Simulation summary

NbAlN2 in P-3m1, trigonal, (11-20) facet, t_film = 4.3 Å by DFT (PBEsol) => work function 3.74 eV
VO2(B) in C2/m by HSE03 => magnetic moment 0.33 μB/atom
C49 TiSi2 by DFT-LDA => volume 13.6 Å³/atom [expt.: TiSi2 (Fddd): volume = 14.14 Å³/atom (diffraction)]
ordered Hf0.5Zr0.5SeS, ultrathin sheet by HSE06 hybrid DFT => electron affinity 5.07 eV
ordered Ge0.5Si2.5N4 in Pm, monoclinic, Al_Si defect (site 1 of 5), 10% Al-doped by DFT (PBEsol) => lattice constant a 7.758 Å, lattice constant b 2.951 Å, lattice constant c 7.747 Å, mean distance from the doped site to its 4 nearest neighbours 1.824 Å, change in volume per atom 1.681 %
GaAl5As2P4 in Cm by r2SCAN meta-GGA => density of states within about 0.4 eV of the Fermi level 0.191 states/eV per atom
YAlO3 in R3, rhombohedral by HSE06@PBE => computed widest gap near the Fermi level 5.870 eV, computed gap between filled and empty levels 5.870 eV
AlIn2Ga9N12 in P31m, trigonal by SCAN => hole mass (harmonic mean over directions) 0.476 m_e
Fe5Ni2 in C2/m, monoclinic, (100) facet, t_film = 12.2 Å by WC => density of states within about 0.2 eV of the Fermi level 1.130 states/eV per atom, spin polarisation near the Fermi level -29.06 %, largest spin moment on one atom 2.588 μB
ordered GaTe0.25Se0.25S0.5 in P3m1, trigonal by PBE+D3(BJ) => computed widest gap near the Fermi level 0.413 eV, computed gap between filled and empty levels 0.413 eV
ordered Sn0.125Si0.875 in P3m1, trigonal, v_Si^0 defect (site 7 of 7), 32-atom host supercell by DFT (PBEsol) => mean outward shift of the defect site's first shell of neighbours -0.113 Å, largest shift of a host atom 0.402 Å
ordered LiGa0.5Al0.25In0.25O2 in C2, monoclinic by PBE+D3(BJ) => hole mass (harmonic mean over directions) 1.761 m_e
GeSb2Se2Te2 in R-3m, neutral Se-on-Te antisite, 28-atom cell, from the pure elements by DFT (PBEsol) => formation energy 0.01 eV
BSb in F-43m, cubic, (110) facet, t_film = 5.6 Å by RPBE => work function 5.04 eV
ordered Sc0.5Al0.5N in P4/mmm, tetragonal by PET-OMAD-S (machine-learned potential) => bulk modulus 207 GPa
ordered Cd0.5Hg0.5S in R3m, rhombohedral by DFT (PBE) => volume 26.4 Å³/atom